Simulation summary

Calculations on AlIn2PAs2 (P3m1, trigonal) with PW91 yield a calculated lowest direct band-gap energy E_dir of 0.266 eV.
Calculations on CdCu2GeO4 (P-3m1, trigonal) (on the lattice of Cu2PbGeO4) with PBE yield a net spin moment of 0.09 μ_B/atom.
Calculations on alpha-quartz-type FePO4 (P3121) (-1.5% biaxial strain in the (11-20) plane) with PBEsol (remark: not the ground state) yield a volume of 13.9 A^3/atom. As measured, unstrained FePO4 (P3121) has a volume of 13.73 Å³/atom (diffraction).
With WC, we obtain for Ge3Sn3N8 (Pm) (remark: doubtful) a m_h* (harmonic average over directions) of 1.624 m0.
Calculations on TiCrAlC (P3m1) with PBEsol yield a unit cell dimension a of 2.920 angstrom, a lattice constant c of 26.22 angstrom, a ρ_calc of 4.764 g/cm^3, a mean NN distance of 2.176 angstrom, a minimum first-shell coordination distance d_min of Al of 2.656 angstrom and a maximum distance from Al to its first-shell neighbors of 2.920 angstrom.
With HSE06, we obtain for CuBiSeO (P4/nmm, tetragonal) a calculated lowest direct band-gap energy E_dir of 1.387 eV.
With optB86b-vdW, we obtain for NbRu4CrN6 (P-3m1, trigonal) a net spin moment of 0.10 μ_B/atom.
Calculations on zirconium nitride (P63/mmc, hexagonal) (+0.5% uniaxial strain along [0001]) with SevenNet-l3i5 (machine-learned potential) yield an E(ε) − E(0) of 0.366 meV atom⁻¹ and an axial stress under uniaxial loading (tensile positive) of 1.921 GPa.